Simulation summary

compound; space group; case; method; remark; result; measured
rhombohedral BaAuCuZn; R3m; -; AM05; -; "DOS within ~0.2 eV of EF 0.499 states/eV per atom; ⟨vF⟩ 6.034 10⁵ m/s"; -
tetragonal CuRh3; I4/mmm; -; optPBE-vdW; -; "DOS within ~0.2 eV of EF 1.249 states/eV per atom; ⟨vF⟩ 3.021 10⁵ m/s"; -
Ba2AsCl; P4/mmm; -; DFT-PBEsol; -; lowest optical-branch frequency at the BZ center (negative for an imaginary mode) 33.99 cm⁻¹; -
trigonal Sc3LaAl8; P3m1; -; DFT (r2SCAN); -; volume 19.2 Å³ per atom; -
cubic Li2CdIn; F-43m; -; DFT-PBEsol; -; "DOS within ~0.2 eV of EF 0.254 states/eV per atom; ⟨vF⟩ 10.93 10⁵ m/s; Drude ħω_p (rms average over x, y and z) 6.705 eV; bulk resistivity × MFP, directional mean 12.43 10⁻¹⁶ Ω m²"; -
tetragonal PtAgCu; I4mm; -; DFT (r2SCAN); doubtful; ⟨vF⟩ 8.779 10⁵ m/s; -
tetragonal Li2CuAsS4; I-42m; -; MACE-MPA-0 (machine-learned potential); -; volume 20.0 Å³ per atom; -
trigonal Ge2PtS2Te; P3m1; -; DFT-PBEsol; -; volume 19.3 Å³ per atom; -
LaYMo2N6; Amm2; -0.75% biaxial strain in the (010) plane; DFT (r2SCAN); -; "lattice parameter a 6.115 angstrom; unit cell dimension b 3.505 angstrom; c-axis lattice parameter 13.30 angstrom; crystal density 5.868 g/cm^3; average nearest-neighbor distance 1.960 angstrom; shortest center-to-vertex distance in the Y coordination polyhedron 2.418 angstrom"; -
monoclinic Cd3Sc3As3SeS2; Cm; -; DFT-PBEsol; -; E_f -0.75 eV atom⁻¹; -
BaRh2Sn; R-3m; -; WC; doubtful: it includes the strain energy of another functional's geometry; E_f -0.43 eV atom⁻¹; -
rhombohedral TiSi3C4; R3m; at 4 GPa; DFT (r2SCAN); without LO-TO splitting; highest-frequency Γ mode without LO–TO splitting 892 cm⁻¹; -
rhombohedral VTaC2; R-3m; -; rev-vdW-DF2; -; volume 10.1 Å³ per atom; -
hexagonal Nb3Co2Al3; P-62m; -; DFT (LDA); doubtful: it includes the strain energy of another functional's geometry; E_f -0.28 eV atom⁻¹; -
1T-CrS2; -; -; DFT (LDA); -; calculated band-gap energy 0.00 eV; -
tetragonal WO3; P-421m; +1.5% biaxial strain in the (001) plane; B3LYP; without LO-TO splitting; highest-frequency Γ mode without LO–TO splitting 1044 cm⁻¹; -
rhombohedral Hg2Zn4S5Se; R3m; -1% biaxial strain in the (0001) plane; DFT (LDA); -; "energy relative to the unstrained structure 1.662 meV/atom; average in-plane stress (σxx + σyy)/2 (tensile > 0) -1.275 GPa"; -
orthorhombic LaBiSc2O6; Imm2; -; TASK; doubtful; reciprocal of the direction-averaged inverse hole effective mass 3.191 m_e; -
hexagonal BiSeBr; P63mc; -; r²SCAN+D3(BJ); doubtful: two programs disagree under rev-vdW-DF2; "orientation-averaged phonon thermal conductivity at 300 K 2.310 W/m·K; phonon thermal conductivity perpendicular to the c-axis at 300 K 3.140 W/m·K; c-axis lattice thermal conductivity at 300 K 0.650 W/m·K; lattice thermal conductivity (κxx + κyy + κzz)/3 at 300 K with one isotope per element 2.320 W/m·K"; -
BaSr3S4; P4/mmm; -; DD-r²SCANH; -; calculated minimum direct band gap 4.133 eV; -
orthorhombic AuSn; Fddd; -; DFT (r2SCAN); -; volume 22.5 Å³ per atom; AuSn (P63/mmc): volume = 22.35 Å³/atom (diffraction)
orthorhombic Ga3AlPAs3; Pmm2; -; DFT-PBEsol; doubtful; "one-third of the trace of the high-frequency dielectric tensor 11.85; directionally averaged long-wavelength refractive index 3.442"; -
monoclinic Sr2Ca4Te3Se3; C2/m; -; DFT (r2SCAN); -; static dielectric constant κ 12.4; -
TiRh2Ge2; Fmmm; -; TM; -; DOS within ~0.4 eV of EF 0.644 states/eV per atom; -